Simulation summary

- SrCoP2O7 (P21/c): r2SCAN+U volume 12.7 Å^3/atom [observed: volume 12.65 Å³/atom (diffraction)]
- Ga1 Ge1 N1 Sr2 (P21/m, No. 11): DFT-r2SCAN volume 23.4 Å^3/atom
- Se4 Te3 (C2/m, No. 12): r2SCAN+rVV10 volume 30.3 Å^3/atom
- FePdPt2O6 (Cmmm): r2SCAN+U volume 11.2 Å^3/atom
- Ca1 O8 V4 (Cm, No. 8): r2SCAN+U volume 11.2 Å^3/atom
- Mn2 P2 Sr1 (I4/mmm, No. 139): DFT-r2SCAN volume 19.8 Å^3/atom
- Al1 Se2 Tl1 (I4/mcm, No. 140): r2SCAN+rVV10 volume 25.9 Å^3/atom
- Fe1 Ga1 O6 Ru1 (P-31c, No. 163): r2SCAN+U volume 10.2 Å^3/atom
- Mn1 Se5 Zn4 (Cm, No. 8): DFT-r2SCAN volume 23.2 Å^3/atom
- Ag7 In1 (Fm-3m, No. 225): DFT-r2SCAN volume 17.8 Å^3/atom
- monoclinic lithium metavanadate (C2/c, No. 15): DFT-r2SCAN volume 11.6 Å^3/atom
- SrCr2(P2O7)2 (P-1): r2SCAN+U volume 11.9 Å^3/atom
- YAgCr2O8 (I-4): DFT-r2SCAN volume 12.0 Å^3/atom
- As1 F6 In1 (R-3, No. 148): DFT-r2SCAN volume 15.1 Å^3/atom
- As1 Li1 O4 Rb2 (Cmc21, No. 36): DFT-r2SCAN volume 16.7 Å^3/atom [observed: volume 16.88 Å³/atom (diffraction)]
- RuPO4 (Cmcm): DFT-r2SCAN volume 10.9 Å^3/atom
- 3R-CuRhO2: DFT-r2SCAN volume 11.7 Å^3/atom [observed: volume 11.71 Å³/atom (diffraction)]
- Rb2NaCoF6 (Immm): r2SCAN+U volume 14.8 Å^3/atom
- Bi1 Sc1 Se3 (R3m, No. 160): r2SCAN+rVV10 volume 26.4 Å^3/atom
- ordered MgTe0.75Se0.25 (P-4m2, No. 115): r2SCAN+rVV10 volume 31.4 Å^3/atom
- Sr3ZnIrO6 (C2/c): DFT-r2SCAN volume 13.6 Å^3/atom
- Pb1 Sn1 Te2 (R3m, No. 160): r2SCAN+rVV10 volume 34.2 Å^3/atom
- Ba1 Fe2 O5 Y1 (Pmma, No. 51): r2SCAN+U volume 13.0 Å^3/atom [observed: volume 12.89 Å³/atom (diffraction)]
- FeGaIrO6 (P-31c): r2SCAN+U volume 10.4 Å^3/atom
- N2 Nb3 (R-3c, No. 167): DFT-r2SCAN volume 12.4 Å^3/atom
- tantalum pentoxide (Pbam, No. 55): DFT-r2SCAN volume 17.3 Å^3/atom [observed: Ta2O5 (Pmmm): volume 12.73 Å³/atom (diffraction)]
- Ag1 Cd2 In1 S4 (Cm, No. 8): r2SCAN+rVV10 volume 24.6 Å^3/atom
- Mo1 N1 Zr1 (P4/nmm, No. 129): DFT-r2SCAN volume 13.5 Å^3/atom
- calcium plumbate (Pbam, No. 55): DFT-r2SCAN volume 13.8 Å^3/atom [observed: volume 13.73 Å³/atom (diffraction)]
- Mn(SO4)F (C2/c): r2SCAN+U volume 11.8 Å^3/atom
- niobium(III) oxide (R-3, No. 148): DFT-r2SCAN volume 13.7 Å^3/atom
- Ge1 S8 V4 (I-4m2, No. 119): DFT-r2SCAN volume 18.1 Å^3/atom